Simulation summary

Ni₂Co₃Si₁₀ (C2/m, no. 12)
functional: GGA-PBE
remark: doubtful: it includes the strain energy of another functional's geometry
formation energy: -0.42 eV/atom

Hf3Zr2C5 (R-3m), +1% uniaxial strain along [0001]
functional: SCAN
theoretical band gap: 0.00 eV

In₂NiTa (I4/mmm, no. 139)
functional: SevenNet-l3i5 (machine-learned potential)
formation energy: 0.23 eV/atom

NiFeB (Fmmm, no. 69), -1.5% axial strain in the [001] direction
functional: MACE-MPA-0 (machine-learned potential)
energy relative to the unstrained cell: 2.001 meV/atom
uniaxial stress, positive in tension: -4.840 GPa

ZrSnO₃ (R3m, no. 160), (0001) in-plane biaxial strain of +1%
functional: GGA-PBEsol
remark: without LO-TO splitting
highest zone-center phonon: 564 cm-1

Bi2FeAlO6 (R3), +0.8% biaxial strain in the (11-20) plane
functional: MACE-MPA-0 (machine-learned potential)
energy relative to the unstrained cell: 0.884 meV/atom
mean in-plane stress, positive in tension: 1.421 GPa

WTa₃ZrC₅ (Cm, no. 8), (010) in-plane biaxial strain of -0.75%
functional: GGA-PBEsol
longest distance from C to its first shell of neighbours: 2.279 Å
strain normal to the (010) plane: 0.495 %

TiSrO₂ (R3m, no. 160), using the SrZrO₂ cell parameters
functional: r2SCAN meta-GGA
mean distance to the nearest neighbour: 2.075 Å
mean distance from the Ti site to its 4 nearest neighbours: 2.048 Å

Hg₂SSe (P6₃mc, no. 186)
functional: GGA-PBE
formation energy: -0.15 eV/atom

ReWS₂Te₂ (P-6m2, no. 187), under 6 GPa pressure
functional: DFT-LDA
density of states within about 0.2 eV of the Fermi level: 0.349 states/eV per atom

SnHfPb₂O₆ (P4/mmm, no. 123)
functional: HSE06@PBE
theoretical band gap: 3.59 eV

InNaS (P4/mmm)
functional: SevenNet-0 (machine-learned potential)
formation energy: -0.51 eV/atom

BaSi6N8 (Imm2), +0.5% biaxial strain in the (100) plane
functional: r2SCAN meta-GGA
hole mass (harmonic mean over directions): 1.646 m_e
energy relative to the unstrained cell: 0.611 meV/atom
mean in-plane stress, positive in tension: 1.914 GPa

Sn₂CdCa (P4/mmm, no. 123), (001) in-plane biaxial strain of -1.2%
functional: GGA-PBE
strain normal to the (001) plane: 1.181 %

SnSi₅ (Imm2, no. 44), (001) in-plane biaxial strain of -2%
functional: GGA-PBEsol
lattice constant a: 3.885 Å
lattice constant b: 11.65 Å
lattice constant c: 5.718 Å
density: 3.324 g/cm³
mean distance to the nearest neighbour: 2.368 Å
shortest distance from Sn to its first shell of neighbours: 2.536 Å

Nb₃CN₂ (P-3m1, no. 164)
functional: GGA-PBEsol
formation energy: -1.03 eV/atom

YGaAl2N4 (P-42m)
functional: SevenNet-0+D3(BJ) (machine-learned potential)
bulk modulus: 165 GPa

hexagonal nickel selenide, (11-20) in-plane biaxial strain of -2%
functional: vdW-DF-cx
theoretical band gap: 0.00 eV

PtHfS₂Se₂ (Pm, no. 6)
functional: WC
theoretical smallest direct gap: 0.671 eV

NbZr₂Ta₃N₃ (Cm, no. 8), (001) in-plane biaxial strain of +0.5%
functional: r2SCAN meta-GGA
longest distance from Nb to its first shell of neighbours: 2.215 Å
strain normal to the (001) plane: -0.384 %

niobium arsenide (I4₁md, no. 109)
functional: PBE+D3(BJ)-ATM
theoretical band gap: 0.00 eV
measured: band gap 0 eV (a metal, no gap)

CuInO (C2/c, no. 15)
functional: r2SCAN meta-GGA
density of states within about 0.4 eV of the Fermi level: 0.176 states/eV per atom

AlV₂O₄ (Fd-3m, no. 227)
functional: GGA-PBE
density of states within about 0.4 eV of the Fermi level: 0.605 states/eV per atom

InCu₂ScO₄ (P-3m1, no. 164)
functional: r2SCAN meta-GGA
remark: doubtful
hole mass (harmonic mean over directions): 3.718 m_e